Relaxed structures from a DFT study of Ca on B's site in BP (F-43m)

They can include metastable forms and reference structures, such as a clean host or a free molecule. Learned potentials proposed many of the starting structures, and made any amorphous part.

A periodic cell (B26CaP27, charge -1), relaxed in r2SCAN with forces of up to 0.14 eV/Å left:
54
Lattice="-6.8043 0 6.8043 0 6.8043 6.8043 -6.8043 6.8043 0" pbc="T T T"
Ca -6.806 6.815 0.81
P -3.401 3.404 3.347
P -5.671 5.674 3.362
P -7.935 7.939 3.363
B -2.27 2.274 4.495
B -4.532 4.534 4.494
B -6.803 6.806 4.51
P -5.686 3.398 5.606
P -7.941 5.669 5.636
P -3.395 5.686 5.605
P -10.212 7.927 5.606
P -5.665 7.944 5.635
P -7.921 10.215 5.606
B -4.511 2.301 6.668
B -2.293 4.507 6.667
B -6.796 4.537 6.77
B -9.074 6.815 6.77
B -4.532 6.799 6.77
B -6.81 9.076 6.77
P -7.934 3.402 7.89
P -10.208 5.676 7.892
P -5.667 5.672 7.902
P -7.938 7.942 7.903
P -3.397 7.938 7.892
P -10.205 10.209 7.855
P -5.671 10.211 7.89
P -11.952 8.466 8.334
P -8.455 11.954 8.329
B -9.063 4.546 9.037
B -4.542 4.545 9.043
B -6.803 6.806 9.04
B -9.065 9.069 9.042
B -4.542 9.067 9.036
B -6.814 2.331 9.095
B -11.284 6.795 9.093
B -2.323 6.817 9.093
B -6.791 11.283 9.092
P -7.932 5.678 10.177
P -10.171 7.932 10.199
P -5.674 7.936 10.177
P -12.484 10.246 10.2
P -7.927 10.174 10.198
P -10.241 12.486 10.2
B -6.782 4.547 11.318
B -9.064 6.829 11.314
B -4.544 6.784 11.315
B -11.334 9.081 11.326
B -6.825 9.068 11.315
B -9.075 11.337 11.325
P -7.964 7.966 12.403
P -12.449 12.455 12.409
P -10.205 10.209 12.456
B -9.075 9.079 13.553
B -11.335 11.339 13.554

A periodic cell (B26CaP27, charge +1), relaxed in r2SCAN with forces of up to 0.12 eV/Å left:
54
Lattice="-6.8043 0 6.8043 0 6.8043 6.8043 -6.8043 6.8043 0" pbc="T T T"
Ca -6.803 6.814 0.828
P -3.4 3.405 3.325
P -5.696 5.699 3.326
P -7.911 7.914 3.326
B -2.255 2.26 4.445
B -4.547 4.549 4.444
B -6.803 6.807 4.5
P -5.675 3.441 5.596
P -7.931 5.677 5.635
P -3.441 5.68 5.593
P -10.165 7.933 5.593
P -5.674 7.936 5.636
P -7.932 10.173 5.597
B -4.485 2.316 6.612
B -2.32 4.491 6.614
B -6.792 4.549 6.774
B -9.06 6.815 6.773
B -4.545 6.798 6.774
B -6.814 9.064 6.774
P -7.927 3.413 7.886
P -10.198 5.681 7.887
P -5.675 5.679 7.914
P -7.932 7.934 7.915
P -3.407 7.933 7.886
P -5.677 10.2 7.886
P -10.207 10.207 8.049
P -11.973 8.443 8.188
P -8.435 11.976 8.186
B -9.06 4.549 9.032
B -4.545 9.064 9.032
B -6.765 2.347 9.064
B -4.577 4.58 9.111
B -11.269 6.841 9.064
B -6.803 6.807 9.057
B -2.338 6.771 9.064
B -9.029 9.033 9.112
B -6.84 11.269 9.062
P -7.937 5.674 10.181
P -10.164 7.923 10.249
P -5.669 7.94 10.181
P -7.918 10.166 10.249
P -10.246 12.493 10.249
P -12.493 10.254 10.251
B -6.811 4.564 11.337
B -9.052 6.8 11.331
B -4.555 6.813 11.331
B -11.334 9.082 11.344
B -6.796 9.052 11.335
B -9.077 11.335 11.344
P -7.959 7.959 12.418
P -12.452 12.461 12.422
P -10.206 10.209 12.48
B -9.067 9.072 13.564
B -11.343 11.347 13.565

A periodic cell (B26CaP27, charge +3), relaxed in r2SCAN with forces of up to 0.13 eV/Å left:
54
Lattice="-6.8043 0 6.8043 0 6.8043 6.8043 -6.8043 6.8043 0" pbc="T T T"
B -4.578 4.58 0.007
Ca -0.385 0.57 0.379
B -2.248 4.488 2.249
B -6.73 4.488 2.266
B -4.473 6.686 2.285
P -3.379 3.358 3.375
P -5.652 5.633 3.419
P -7.901 7.897 3.385
B -9.083 4.55 4.534
B -4.518 4.471 4.522
B -2.259 6.667 4.503
B -6.777 6.783 4.524
B -9.049 9.039 4.507
P -10.175 7.901 5.644
P -5.657 7.928 5.649
P -7.915 10.165 5.64
P -5.673 3.365 5.669
P -3.418 5.63 5.658
P -7.92 5.661 5.651
B -2.259 4.482 6.73
B -6.788 4.525 6.779
B -9.049 6.785 6.791
B -4.534 6.783 6.775
B -11.282 9.051 6.753
B -6.788 9.05 6.788
P -7.903 3.388 7.894
P -10.161 5.636 7.915
P -5.665 5.659 7.91
P -7.915 7.917 7.908
P -3.403 7.906 7.892
P -5.648 10.172 7.914
P -10.199 10.207 7.961
P -8.183 12.086 8.188
P -11.99 8.224 8.319
B -6.796 6.786 9.046
B -9.028 9.064 9.034
B -4.543 4.551 9.072
B -4.514 9.044 9.05
B -13.556 9.102 9.107
B -9.078 13.578 9.063
P -7.911 5.629 10.158
P -5.651 7.904 10.166
P -10.184 8.026 10.209
P -7.956 10.205 10.197
P -12.484 10.263 10.245
P -10.24 12.476 10.226
B -4.551 6.803 11.344
B -6.762 9.042 11.289
B -6.803 4.558 11.361
B -11.353 9.114 11.354
P -8.342 8.251 11.985
P -10.262 10.276 12.487
P -12.503 12.499 12.479
B -9.132 9.114 13.551

A periodic cell (B26CaP27, atomic moments summing to 0.5 μB), relaxed in r2SCAN:
54
Lattice="-6.8043 0 6.8043 0 6.8043 6.8043 -6.8043 6.8043 0" pbc="T T T"
Ca -6.802 6.809 0.813
P -3.401 3.405 3.339
P -5.683 5.686 3.347
P -7.923 7.927 3.347
B -2.262 2.268 4.473
B -4.54 4.542 4.473
B -6.803 6.807 4.508
P -5.681 3.416 5.602
P -7.938 5.672 5.635
P -3.415 5.684 5.601
P -10.192 7.93 5.601
P -5.669 7.941 5.636
P -7.926 10.197 5.602
B -4.499 2.308 6.648
B -2.304 4.5 6.649
B -6.794 4.542 6.771
B -9.069 6.816 6.771
B -4.537 6.798 6.771
B -6.812 9.072 6.771
P -7.931 3.408 7.888
P -10.203 5.678 7.889
P -5.671 5.675 7.907
P -7.935 7.938 7.907
P -3.402 7.936 7.889
P -10.206 10.209 7.933
P -5.675 10.206 7.888
P -11.971 8.447 8.261
P -8.439 11.972 8.261
B -9.063 4.546 9.035
B -6.803 6.807 9.048
B -4.543 9.067 9.035
B -6.792 2.337 9.082
B -4.555 4.559 9.072
B -11.277 6.816 9.082
B -2.329 6.797 9.082
B -9.051 9.055 9.072
B -6.814 11.277 9.082
P -7.935 5.675 10.178
P -10.166 7.927 10.223
P -5.671 7.939 10.177
P -7.922 10.167 10.224
P -12.489 10.251 10.224
P -10.245 12.491 10.223
B -6.795 4.556 11.326
B -9.056 6.815 11.322
B -4.55 6.799 11.322
B -11.334 9.082 11.332
B -6.811 9.058 11.325
B -9.077 11.336 11.332
P -7.96 7.96 12.412
P -12.451 12.459 12.413
P -10.205 10.209 12.468
B -9.07 9.074 13.559
B -11.34 11.344 13.559

A periodic cell (B26CaP27, charge +2, atomic moments summing to 0.6 μB), relaxed in r2SCAN:
54
Lattice="-6.8043 0 6.8043 0 6.8043 6.8043 -6.8043 6.8043 0" pbc="T T T"
Ca -6.809 6.809 0.842
P -3.401 3.401 3.328
P -5.696 5.695 3.34
P -7.911 7.912 3.342
B -4.543 4.543 4.449
B -2.26 2.26 4.451
B -6.803 6.803 4.509
P -5.671 3.439 5.604
P -7.933 5.672 5.641
P -3.441 5.674 5.602
P -10.167 7.932 5.603
P -5.674 7.934 5.641
P -7.936 10.169 5.605
B -4.481 2.318 6.632
B -2.321 4.486 6.632
B -6.793 4.545 6.774
B -9.062 6.812 6.774
B -4.545 6.794 6.774
B -6.814 9.062 6.774
P -7.921 3.408 7.89
P -10.2 5.684 7.889
P -5.674 5.676 7.91
P -7.932 7.931 7.911
P -3.407 7.923 7.889
P -5.685 10.198 7.889
P -10.206 10.205 8.046
P -11.978 8.435 8.208
P -8.432 11.977 8.207
B -9.068 4.539 9.025
B -6.803 6.803 9.047
B -4.538 9.068 9.026
B -6.768 2.34 9.069
B -4.577 4.577 9.107
B -11.271 6.835 9.069
B -2.336 6.771 9.07
B -9.031 9.031 9.106
B -6.838 11.268 9.068
P -7.942 5.665 10.158
P -10.163 7.933 10.25
P -5.665 7.942 10.158
P -7.931 10.161 10.25
P -12.482 10.252 10.251
P -10.248 12.479 10.25
B -6.835 4.56 11.327
B -9.049 6.772 11.323
B -4.56 6.834 11.324
B -6.771 9.048 11.325
B -11.332 9.081 11.352
B -9.08 11.33 11.352
P -7.96 7.959 12.359
P -12.455 12.456 12.366
P -10.206 10.205 12.488
B -9.051 9.052 13.579
B -11.359 11.359 13.579

A periodic cell (B63CaP64, charge -1), relaxed in r2SCAN with forces of up to 0.11 eV/Å left:
128
Lattice="-9.0723 0 9.0723 0 9.0723 9.0723 -9.0723 9.0723 0" pbc="T T T"
Ca -9.065 9.022 0.729
B -2.331 0.017 2.32
B -0.013 2.33 2.319
B -9.062 6.739 2.322
P -3.403 3.406 3.397
P -5.67 5.673 3.396
P -7.94 7.942 3.408
P -10.207 10.209 3.405
B -2.272 2.271 4.534
B -4.536 4.537 4.534
B -11.345 6.8 4.544
B -6.801 6.801 4.535
B -9.074 9.072 4.545
B -6.804 11.341 4.545
B -9.068 13.628 4.56
P -5.671 3.404 5.667
P -7.941 5.669 5.666
P -3.401 5.674 5.668
P -10.212 7.936 5.673
P -5.666 7.944 5.667
P -12.478 10.206 5.667
P -7.935 10.213 5.675
P -10.204 12.481 5.668
B -6.804 4.544 6.8
B -9.07 6.803 6.804
B -4.542 6.804 6.802
B -11.341 9.073 6.804
B -6.804 9.069 6.805
B -13.601 11.341 6.8
B -9.075 11.34 6.805
B -11.341 13.602 6.801
P -7.942 3.408 7.92
P -10.207 5.67 7.936
P -5.666 5.669 7.938
P -12.477 7.939 7.936
P -7.937 7.938 7.938
P -3.403 7.948 7.922
P -14.741 10.204 7.917
P -10.208 10.208 7.937
P -5.669 10.209 7.936
P -12.476 12.479 7.938
P -7.939 12.478 7.936
P -10.198 14.746 7.918
B -6.74 2.333 9.01
B -2.331 6.74 9.009
B -9.067 4.536 9.07
B -11.339 6.805 9.071
B -6.804 6.802 9.069
B -13.608 9.077 9.068
B -9.072 9.071 9.071
B -4.537 9.067 9.071
B -11.339 11.338 9.067
B -6.806 11.339 9.072
B -13.602 13.604 9.064
B -9.078 13.608 9.069
P -10.212 3.409 10.198
P -12.475 5.674 10.205
P -7.937 5.675 10.206
P -14.74 7.939 10.196
P -10.206 7.94 10.206
P -5.674 7.937 10.206
P -12.469 10.209 10.204
P -7.939 10.207 10.206
P -3.406 10.215 10.195
P -14.711 12.502 10.178
P -10.208 12.47 10.204
P -5.672 12.477 10.205
P -12.502 14.711 10.177
P -7.936 14.744 10.193
P -16.523 10.705 10.633
P -10.725 16.502 10.659
B -11.337 4.541 11.34
B -6.804 4.541 11.335
B -13.606 6.81 11.34
B -9.072 6.803 11.34
B -4.546 6.799 11.336
B -11.339 9.071 11.34
B -6.805 9.071 11.34
B -13.598 11.338 11.335
B -9.072 11.338 11.339
B -4.54 11.337 11.34
B -11.342 13.592 11.336
B -6.809 13.608 11.34
B -15.813 9.065 11.395
P -10.203 5.674 12.48
P -12.473 7.946 12.48
P -7.938 7.939 12.474
P -14.706 10.199 12.507
P -10.206 10.208 12.475
P -5.672 10.204 12.478
P -17.024 12.512 12.508
P -12.474 12.472 12.471
P -7.943 12.475 12.478
P -14.746 14.745 12.47
P -10.198 14.702 12.507
P -12.515 17.024 12.508
B -11.337 6.808 13.607
B -6.804 6.801 13.607
B -13.587 9.079 13.63
B -9.071 9.071 13.608
B -11.34 11.337 13.611
B -6.806 11.338 13.605
B -13.609 13.607 13.606
B -9.08 13.585 13.627
B -13.63 18.14 13.629
P -10.205 7.944 14.745
P -12.472 10.203 14.744
P -7.939 10.208 14.743
P -14.743 12.478 14.746
P -10.202 12.474 14.743
P -17.015 14.745 14.738
P -12.476 14.743 14.745
P -14.743 17.015 14.738
B -11.351 9.089 15.861
B -13.605 11.341 15.879
B -9.085 11.353 15.859
B -15.875 13.612 15.878
B -11.342 13.604 15.878
B -18.132 15.862 15.853
B -13.611 15.873 15.877
B -15.861 18.135 15.853
P -10.264 10.275 16.942
P -16.941 16.951 16.923
P -12.487 12.489 17.019
P -14.73 14.733 17.019
B -11.361 11.362 18.119
B -13.61 13.609 18.141
B -15.855 15.857 18.12

A periodic cell (B63CaP64, charge +1), relaxed in r2SCAN:
128
Lattice="-9.0723 0 9.0723 0 9.0723 9.0723 -9.0723 9.0723 0" pbc="T T T"
B -4.538 4.536 0.01
Ca -9.057 9.081 0.775
B -2.261 4.539 2.277
B -4.532 6.809 2.277
P -3.401 3.402 3.396
P -5.67 5.671 3.397
P -7.954 7.955 3.411
P -10.184 10.188 3.402
B -6.808 2.263 4.544
B -2.263 2.265 4.522
B -4.536 4.533 4.535
B -6.804 6.803 4.526
B -2.265 6.807 4.546
B -9.065 4.516 4.565
B -11.349 6.794 4.57
B -13.624 9.079 4.563
B -9.071 9.071 4.558
B -4.515 9.065 4.573
B -6.796 11.35 4.567
B -9.08 13.629 4.575
P -5.67 3.402 5.667
P -7.941 5.68 5.67
P -3.404 5.669 5.669
P -10.209 7.937 5.689
P -5.678 7.941 5.674
P -12.463 10.206 5.669
P -7.935 10.211 5.688
P -10.207 12.468 5.675
B -4.524 2.268 6.793
B -11.339 4.531 6.826
B -6.803 4.545 6.796
B -13.615 6.804 6.827
B -9.07 6.805 6.816
B -4.545 6.798 6.799
B -11.339 9.073 6.816
B -6.806 9.069 6.816
B -2.275 9.076 6.803
B -9.075 11.338 6.816
B -4.531 11.338 6.827
B -11.348 13.594 6.8
B -6.806 13.614 6.827
B -9.067 15.869 6.8
P -7.947 3.428 7.918
P -10.207 5.676 7.948
P -5.68 5.677 7.939
P -12.473 7.941 7.949
P -7.941 7.942 7.95
P -3.427 7.944 7.924
P -14.722 10.201 7.915
P -10.204 10.205 7.949
P -5.675 10.208 7.949
P -12.472 12.466 7.94
P -7.939 12.473 7.949
P -10.205 14.72 7.924
B -6.729 2.343 8.976
B -4.538 4.536 9.049
B -2.352 6.722 8.991
B -9.065 4.545 9.079
B -11.338 6.808 9.084
B -6.808 6.805 9.082
B -13.602 9.081 9.079
B -9.073 9.071 9.087
B -4.546 9.063 9.08
B -11.339 11.337 9.082
B -6.81 11.336 9.086
B -9.082 13.599 9.08
P -10.202 3.413 10.203
P -12.473 5.674 10.212
P -7.939 5.68 10.219
P -14.734 7.945 10.205
P -10.206 7.94 10.221
P -5.681 7.939 10.219
P -12.466 10.206 10.218
P -7.941 10.206 10.22
P -3.412 10.203 10.2
P -14.705 12.512 10.243
P -10.208 12.466 10.218
P -5.673 12.475 10.211
P -12.531 14.688 10.246
P -7.945 14.734 10.204
P -10.676 16.537 10.531
P -16.514 10.7 10.555
B -4.539 11.333 11.347
B -6.811 13.604 11.348
B -6.81 4.557 11.368
B -9.072 6.806 11.355
B -15.804 9.097 11.387
B -11.338 9.071 11.356
B -6.809 9.069 11.354
B -13.584 11.335 11.366
B -9.075 11.335 11.355
B -18.11 11.415 11.383
B -11.342 13.582 11.366
B -9.095 15.814 11.383
B -13.634 15.874 11.366
B -11.397 18.119 11.374
P -10.206 5.676 12.488
P -12.472 7.941 12.489
P -7.942 7.941 12.489
P -14.693 10.21 12.542
P -10.206 10.204 12.49
P -5.675 10.206 12.484
P -17.011 12.531 12.549
P -12.47 12.466 12.506
P -7.939 12.471 12.485
P -14.753 14.749 12.506
P -10.216 14.694 12.541
P -12.523 17.001 12.54
B -9.073 9.07 13.622
B -11.335 11.329 13.633
B -13.608 13.608 13.629
B -15.886 15.88 13.629
P -10.206 7.94 14.757
P -12.477 10.198 14.762
P -7.94 10.206 14.752
P -14.738 12.481 14.774
P -10.204 12.478 14.756
P -17.019 14.745 14.763
P -12.481 14.739 14.776
P -14.742 17.01 14.753
B -9.077 11.351 15.868
B -15.863 18.138 15.86
P -10.261 10.272 16.952
P -12.485 12.487 17.037
P -14.736 14.735 17.041
P -16.952 16.961 16.954
B -11.354 11.355 18.135
B -15.865 15.864 18.141

A periodic cell (B63CaP64, atomic moments summing to 0.6 μB), relaxed in r2SCAN:
128
Lattice="-9.0723 0 9.0723 0 9.0723 9.0723 -9.0723 9.0723 0" pbc="T T T"
B -4.537 4.536 0.001
Ca -9.063 9.047 0.746
P -3.402 3.404 3.394
P -5.67 5.672 3.394
P -7.946 7.948 3.408
P -10.197 10.2 3.402
B -2.269 2.269 4.527
B -4.536 4.535 4.533
B -6.802 6.801 4.529
B -9.073 9.071 4.55
B -9.072 4.514 4.558
B -11.346 6.797 4.554
B -13.628 9.073 4.558
B -4.515 9.072 4.561
B -6.8 11.345 4.553
B -9.073 13.628 4.562
P -5.67 3.403 5.665
P -7.941 5.674 5.667
P -3.401 5.673 5.666
P -10.21 7.936 5.679
P -5.671 7.943 5.668
P -12.471 10.206 5.667
P -7.935 10.212 5.679
P -10.205 12.475 5.668
B -4.527 2.268 6.795
B -11.341 4.531 6.812
B -6.803 4.543 6.796
B -2.271 4.527 6.797
B -13.613 6.802 6.813
B -9.07 6.803 6.808
B -4.543 6.802 6.798
B -11.34 9.073 6.808
B -6.805 9.069 6.808
B -9.075 11.339 6.808
B -4.532 11.339 6.813
B -6.804 13.612 6.813
P -7.944 3.417 7.917
P -10.208 5.672 7.939
P -5.673 5.674 7.934
P -12.475 7.939 7.939
P -7.939 7.94 7.941
P -3.414 7.948 7.92
P -14.732 10.203 7.915
P -10.206 10.207 7.941
P -5.671 10.209 7.939
P -12.472 12.473 7.934
P -7.938 12.476 7.939
P -10.2 14.734 7.918
B -6.731 2.342 8.996
B -2.344 6.728 8.999
B -9.066 4.54 9.072
B -4.534 4.533 9.054
B -11.338 6.806 9.075
B -6.805 6.803 9.072
B -13.605 9.079 9.071
B -9.072 9.071 9.076
B -4.542 9.065 9.073
B -11.34 11.338 9.072
B -6.808 11.337 9.076
B -9.08 13.604 9.072
P -10.207 3.411 10.198
P -12.474 5.674 10.206
P -7.938 5.676 10.209
P -14.738 7.942 10.198
P -10.206 7.94 10.21
P -5.677 7.938 10.209
P -12.468 10.208 10.208
P -7.939 10.207 10.21
P -3.409 10.209 10.195
P -14.704 12.511 10.2
P -10.208 12.469 10.208
P -5.672 12.476 10.206
P -12.516 14.699 10.202
P -7.941 14.739 10.196
P -16.526 10.696 10.587
P -10.701 16.521 10.593
B -11.335 4.54 11.342
B -6.805 4.547 11.346
B -13.605 6.81 11.342
B -9.071 6.805 11.344
B -4.551 6.8 11.347
B -11.338 9.071 11.344
B -6.807 9.07 11.344
B -13.593 11.338 11.346
B -9.073 11.336 11.344
B -4.539 11.335 11.342
B -11.342 13.589 11.347
B -6.81 13.606 11.342
B -9.064 2.333 11.387
B -15.81 9.08 11.391
B -2.33 9.069 11.385
B -9.078 15.811 11.39
P -10.204 5.676 12.481
P -12.472 7.944 12.481
P -7.939 7.94 12.479
P -14.699 10.204 12.522
P -10.206 10.207 12.479
P -5.674 10.205 12.478
P -17.016 12.52 12.524
P -12.473 12.471 12.484
P -7.941 12.473 12.479
P -14.747 14.746 12.482
P -10.205 14.696 12.523
P -12.521 17.015 12.523
B -11.337 6.808 13.61
B -9.072 9.071 13.612
B -11.338 11.335 13.618
B -6.807 11.337 13.608
B -13.609 13.607 13.614
B -15.88 15.876 13.614
P -10.205 7.942 14.748
P -12.474 10.202 14.748
P -7.939 10.207 14.745
P -10.203 12.476 14.746
P -17.015 14.744 14.745
P -14.742 17.013 14.742
P -14.74 12.48 14.756
P -12.479 14.741 14.757
B -11.35 9.083 15.864
B -9.081 11.353 15.86
B -18.135 15.864 15.859
B -15.861 18.135 15.854
P -10.263 10.275 16.943
P -16.946 16.955 16.934
P -12.486 12.488 17.025
P -14.732 14.733 17.027
B -11.358 11.358 18.125
B -15.86 15.86 18.128

A periodic cell (B63CaP64, charge +2, atomic moments summing to 0.6 μB), relaxed in r2SCAN with forces of up to 0.17 eV/Å left:
128
Lattice="-9.0723 0 9.0723 0 9.0723 9.0723 -9.0723 9.0723 0" pbc="T T T"
B -2.269 2.272 0.008
B -4.539 4.54 0.021
B -6.809 6.811 0.015
Ca -8.978 9.003 0.775
B -4.54 2.265 2.278
B -6.81 4.536 2.281
B -2.265 4.54 2.281
B -4.535 6.809 2.283
P -3.403 3.403 3.401
P -5.67 5.67 3.403
P -7.955 7.954 3.428
P -10.186 10.186 3.409
B -6.805 2.271 4.541
B -2.266 2.268 4.525
B -4.537 4.534 4.54
B -6.801 6.801 4.535
B -2.272 6.804 4.543
B -4.549 0.014 4.559
B -9.068 4.517 4.569
B -11.348 6.797 4.579
B -9.073 9.073 4.567
B -4.514 9.069 4.577
B -6.798 11.351 4.577
B -9.085 13.626 4.569
P -5.67 3.404 5.671
P -7.943 5.677 5.675
P -3.406 5.669 5.672
P -10.21 7.939 5.699
P -5.676 7.943 5.677
P -12.464 10.206 5.67
P -7.936 10.212 5.698
P -10.207 12.468 5.675
B -6.784 0.023 6.778
B -9.077 2.279 6.803
B -4.521 2.272 6.792
B -11.337 4.533 6.831
B -6.803 4.545 6.799
B -2.278 4.521 6.798
B -13.616 6.811 6.832
B -9.069 6.805 6.82
B -4.548 6.799 6.801
B -0.021 6.788 6.788
B -11.341 9.077 6.82
B -6.805 9.069 6.82
B -2.275 9.071 6.811
B -9.077 11.342 6.819
B -4.531 11.337 6.832
B -6.81 13.616 6.831
P -7.945 3.428 7.928
P -5.681 5.677 7.94
P -3.431 7.94 7.931
P -14.714 10.211 7.923
P -12.473 12.468 7.94
P -10.215 14.713 7.931
P -10.206 5.677 7.954
P -12.473 7.945 7.955
P -7.941 7.941 7.955
P -10.207 10.208 7.954
P -5.676 10.207 7.954
P -7.943 12.473 7.954
B -6.727 2.345 8.992
B -4.539 4.538 9.047
B -2.356 6.722 9.004
B -9.065 4.546 9.084
B -11.339 6.809 9.087
B -6.807 6.804 9.084
B -13.602 9.085 9.084
B -9.074 9.073 9.087
B -4.547 9.064 9.084
B -11.342 11.342 9.084
B -6.809 11.339 9.087
B -9.085 13.603 9.084
P -10.201 3.414 10.209
P -12.474 5.676 10.217
P -7.939 5.681 10.221
P -10.207 7.942 10.22
P -5.683 7.939 10.22
P -14.731 7.954 10.216
P -12.465 10.211 10.222
P -7.943 10.208 10.22
P -3.414 10.203 10.205
P -14.698 12.52 10.243
P -10.211 12.467 10.222
P -5.674 12.475 10.215
P -12.536 14.685 10.246
P -7.954 14.733 10.213
P -10.679 16.547 10.539
P -16.516 10.701 10.569
B -9.046 2.337 11.384
B -6.808 4.56 11.368
B -9.075 6.808 11.355
B -4.565 6.8 11.364
B -15.802 9.103 11.405
B -11.339 9.072 11.357
B -6.81 9.072 11.354
B -2.325 9.055 11.376
B -13.584 11.342 11.369
B -9.075 11.339 11.356
B -11.348 13.585 11.369
B -9.103 15.814 11.399
P -10.207 5.676 12.488
P -12.475 7.944 12.491
P -7.944 7.943 12.487
P -10.209 10.208 12.489
P -5.676 10.207 12.484
P -17.002 12.528 12.548
P -12.47 12.467 12.512
P -7.942 12.474 12.487
P -14.754 14.749 12.508
P -10.225 14.69 12.549
P -12.522 16.989 12.539
P -14.688 10.22 12.551
B -6.818 6.813 13.63
B -9.076 9.074 13.62
B -11.335 11.332 13.638
B -13.611 13.612 13.635
P -10.216 7.941 14.744
P -7.942 10.217 14.742
P -14.733 17.007 14.745
P -12.474 10.199 14.766
P -14.737 12.481 14.779
P -10.204 12.478 14.759
P -17.015 14.734 14.752
P -12.481 14.738 14.78
P -16.905 16.912 16.858
P -10.241 10.245 16.957
P -12.479 12.481 17.035
P -14.737 14.736 17.035

A periodic cell (B26CaP27, charge +2, net moment 1 μB), relaxed in HSE06 with forces of up to 0.14 eV/Å left:
54
Lattice="-6.8043 0 6.8043 0 6.8043 6.8043 -6.8043 6.8043 0" pbc="T T T"
Ca -6.809 6.809 0.842
P -3.401 3.401 3.328
P -5.696 5.695 3.34
P -7.911 7.912 3.342
B -4.543 4.543 4.449
B -2.26 2.26 4.451
B -6.803 6.803 4.509
P -5.671 3.439 5.604
P -7.933 5.672 5.641
P -3.441 5.674 5.602
P -10.167 7.932 5.603
P -5.674 7.934 5.641
P -7.936 10.169 5.605
B -4.481 2.318 6.632
B -2.321 4.486 6.632
B -6.793 4.545 6.774
B -9.062 6.812 6.774
B -4.545 6.794 6.774
B -6.814 9.062 6.774
P -7.921 3.408 7.89
P -10.2 5.684 7.889
P -5.674 5.676 7.91
P -7.932 7.931 7.911
P -3.407 7.923 7.889
P -5.685 10.198 7.889
P -10.206 10.205 8.046
P -11.978 8.435 8.208
P -8.432 11.977 8.207
B -9.068 4.539 9.025
B -6.803 6.803 9.047
B -4.538 9.068 9.026
B -6.768 2.34 9.069
B -4.577 4.577 9.107
B -11.271 6.835 9.069
B -2.336 6.771 9.07
B -9.031 9.031 9.106
B -6.838 11.268 9.068
P -7.942 5.665 10.158
P -10.163 7.933 10.25
P -5.665 7.942 10.158
P -7.931 10.161 10.25
P -12.482 10.252 10.251
P -10.248 12.479 10.25
B -6.835 4.56 11.327
B -9.049 6.772 11.323
B -4.56 6.834 11.324
B -6.771 9.048 11.325
B -11.332 9.081 11.352
B -9.08 11.33 11.352
P -7.96 7.959 12.359
P -12.455 12.456 12.366
P -10.206 10.205 12.488
B -9.051 9.052 13.579
B -11.359 11.359 13.579

A periodic cell (B26CaP27, charge +1), relaxed in HSE06 with forces of up to 0.18 eV/Å left:
54
Lattice="-6.8043 0 6.8043 0 6.8043 6.8043 -6.8043 6.8043 0" pbc="T T T"
Ca -6.808 6.807 0.846
P -3.401 3.405 3.326
P -5.701 5.704 3.323
P -7.905 7.91 3.325
B -2.252 2.259 4.44
B -4.551 4.551 4.44
B -6.803 6.806 4.506
P -5.675 3.443 5.593
P -7.934 5.675 5.636
P -3.445 5.68 5.59
P -10.162 7.933 5.59
P -5.673 7.939 5.635
P -7.931 10.17 5.594
B -4.481 2.319 6.613
B -2.321 4.49 6.614
B -6.79 4.551 6.775
B -9.06 6.817 6.775
B -4.547 6.797 6.774
B -6.815 9.063 6.775
P -7.931 3.415 7.881
P -10.197 5.678 7.882
P -5.675 5.68 7.916
P -7.931 7.934 7.916
P -3.41 7.935 7.883
P -5.676 10.2 7.882
P -10.206 10.209 8.057
P -11.966 8.451 8.193
P -8.44 11.972 8.189
B -9.061 4.548 9.032
B -4.545 9.066 9.032
B -6.767 2.349 9.06
B -4.577 4.582 9.115
B -11.267 6.84 9.06
B -6.803 6.807 9.061
B -2.338 6.774 9.06
B -9.029 9.032 9.114
B -6.839 11.265 9.06
P -7.938 5.671 10.181
P -10.167 7.921 10.248
P -5.668 7.942 10.18
P -7.916 10.166 10.248
P -12.495 10.252 10.249
P -10.243 12.498 10.247
B -6.81 4.562 11.338
B -9.052 6.799 11.332
B -4.555 6.814 11.332
B -11.332 9.084 11.343
B -6.797 9.051 11.337
B -9.078 11.334 11.342
P -7.954 7.951 12.422
P -12.457 12.466 12.423
P -10.204 10.209 12.482
B -9.066 9.069 13.561
B -11.345 11.347 13.561

A periodic cell (B26CaP27, net moment 1 μB), relaxed in HSE06:
54
Lattice="-6.8043 0 6.8043 0 6.8043 6.8043 -6.8043 6.8043 0" pbc="T T T"
Ca -6.802 6.809 0.813
P -3.401 3.405 3.339
P -5.683 5.686 3.347
P -7.923 7.927 3.347
B -2.262 2.268 4.473
B -4.54 4.542 4.473
B -6.803 6.807 4.508
P -5.681 3.416 5.602
P -7.938 5.672 5.635
P -3.415 5.684 5.601
P -10.192 7.93 5.601
P -5.669 7.941 5.636
P -7.926 10.197 5.602
B -4.499 2.308 6.648
B -2.304 4.5 6.649
B -6.794 4.542 6.771
B -9.069 6.816 6.771
B -4.537 6.798 6.771
B -6.812 9.072 6.771
P -7.931 3.408 7.888
P -10.203 5.678 7.889
P -5.671 5.675 7.907
P -7.935 7.938 7.907
P -3.402 7.936 7.889
P -10.206 10.209 7.933
P -5.675 10.206 7.888
P -11.971 8.447 8.261
P -8.439 11.972 8.261
B -9.063 4.546 9.035
B -6.803 6.807 9.048
B -4.543 9.067 9.035
B -6.792 2.337 9.082
B -4.555 4.559 9.072
B -11.277 6.816 9.082
B -2.329 6.797 9.082
B -9.051 9.055 9.072
B -6.814 11.277 9.082
P -7.935 5.675 10.178
P -10.166 7.927 10.223
P -5.671 7.939 10.177
P -7.922 10.167 10.224
P -12.489 10.251 10.224
P -10.245 12.491 10.223
B -6.795 4.556 11.326
B -9.056 6.815 11.322
B -4.55 6.799 11.322
B -11.334 9.082 11.332
B -6.811 9.058 11.325
B -9.077 11.336 11.332
P -7.96 7.96 12.412
P -12.451 12.459 12.413
P -10.205 10.209 12.468
B -9.07 9.074 13.559
B -11.34 11.344 13.559
